Formula	Symmetry	System	measured	Method	Remark	Result
Ga₄PAs₃	Pm	at 1 GPa	-	PBEsol+D3	-	average volume per atom 21.8 Å³ per atom
BaSnN3	Pm-3m	at 3 GPa	-	DFT-PBE	-	calculated bandgap energy 0.00 eV
ScCu₂AlO₄	P3̄m1	-	-	LDA+U	-	calculated min. direct gap 2.585 eV
CoNi₃Ge₂Si₂	Pm	-	-	DFT-PBE	-	minimum first-shell coordination distance d_min of Ge 2.326 Å; maximum first-shell Ge–neighbour separation r_max 2.715 Å
TaWN₂	P3m1	-	-	r²SCAN+rVV10	-	DOS within ~0.2 eV of EF 0.583 states/eV per atom
1T-PtSe2	P-3m1	-	volume 20.18 Å³/atom (diffraction)	DFT (LDA)	-	average volume per atom 19.2 Å³ per atom
Mg3ZnO4	R-3m	-	-	DFT-PBEsol	-	static relative permittivity 12.8
CdZn2Te3	P3m1	-	-	DFT-PBE	-	electron band mass 0.07 mₑ
In₂AlAs₃	I4̄m2	-	-	DFT (r2SCAN)	-	lattice constant a 4.212 Å; lattice parameter c 17.89 Å; crystal density 5.037 g/cm^3; avg. NN distance rNN 2.556 Å
HfZrSnS6	P3m1	-	-	HSE06@PBE	-	calculated bandgap energy 1.72 eV
WMo₃	C2/m	Immm ordered phase	-	EAM (force field)	-	average volume per atom 15.8 Å³ per atom
In₄SbP₃	P4̄3m	-	-	DFT-PBEsol	-	Hill shear modulus 27.48 GPa; E_Hill 71.34 GPa; second-order elastic constant C11 83.37 GPa; second-order elastic constant C12 46.59 GPa; second-order elastic constant C44 35.98 GPa; Poisson's ratio (Voigt–Reuss–Hill average) 0.298
Pd₂GeSi	Pmc2₁	biaxially strained by -3% in the (001) plane	-	PET-OMAD-S (machine-learned potential)	-	strain energy 16.38 meV/atom; half-trace of the in-plane stress tensor (compression negative) -5.960 GPa
La₃SnVO₈	Cmcm	-	-	PBE+U	-	average volume per atom 16.1 Å³ per atom
PdNi₂	Immm	-	-	EAM (force field)	without LO-TO splitting	top zone-centre optical mode 244 1/cm
Ga₂AlPAs₂	Imm2	biaxially strained by +1% in the (001) plane	-	GFN1-xTB (tight binding)	-	average volume per atom 23.0 Å³ per atom
TiWO₅	I4mm	-	-	DFT-PBE	-	average volume per atom 17.8 Å³ per atom
gallium(III) sulfide	R3̄c	biaxially strained by +2.4% in the (0001) plane	-	CHGNet 0.3.0 (machine-learned potential)	-	min. optical phonon freq. at Γ (imag. as negative) 17.90 1/cm
Ga₄TeSe₃	P3m1	uniaxial strain ∥ [112̄0]: +1.5%	-	HSE06@PBE	doubtful: the step to a band edge, which was taken from another method's bands, may not hold here	calculated bandgap energy 0.61 eV
LaLuAl₂O₆	I4̄2m	-	-	SevenNet-0+D3(BJ) (machine-learned potential)	without LO-TO splitting	top zone-centre optical mode 760 1/cm
Mo3ReS8	Pmm2	-3% biaxial strain in the (010) plane	-	PBE+D3(BJ)	-	average volume per atom 16.4 Å³ per atom
Pb3Zr2TiO9	Cm	+2.25% uniaxial strain along [001], other dimensions held	-	DFT-PBE	-	calculated min. direct gap 2.920 eV
MgZnO₂	P4̄m2	ε_biax = +1% in the (001) plane, all other strains zero	-	PET-MAD-S 1.6 (machine-learned potential)	without LO-TO splitting	top zone-centre optical mode 527 1/cm
SnSiO₄	F4̄3m	-	-	PBE+U	-	min. optical phonon freq. at Γ (imag. as negative) -122.8 1/cm
GeSiAs₂Cl₂	Pmm2	-	-	r²SCAN+D3(BJ)	doubtful	DOS within ~0.2 eV of EF 0.351 states/eV per atom
ZrTi₃O₈	P4̄m2	uniaxial strain ∥ [001]: +3%	-	PET-MAD-S 1.6 (machine-learned potential)	-	average volume per atom 12.2 Å³ per atom
rock-salt cesium bromide	-	-	-	r²SCAN+D3(BJ)	-	average volume per atom 47.8 Å³ per atom
stannite-type CuZn₂InSe₄	-	-	-	DFT-PBEsol	doubtful: the gap is so narrow that the bands may be crossed or inverted	calculated bandgap energy 0.10 eV
AlBP₂	P3m1	-	-	DFT-PBEsol	-	average volume per atom 15.8 Å³ per atom
beta-tin nitride	-	-	-	PBE+D3	-	average volume per atom 17.2 Å³ per atom
BiSbSeTe₂	Pm	-	-	PBE+D3(BJ)	-	average volume per atom 30.9 Å³ per atom
Na₄AsBr	I4/mmm	biaxially strained by -3% in the (001) plane	-	vdW-DF-C09	-	average volume per atom 26.6 Å³ per atom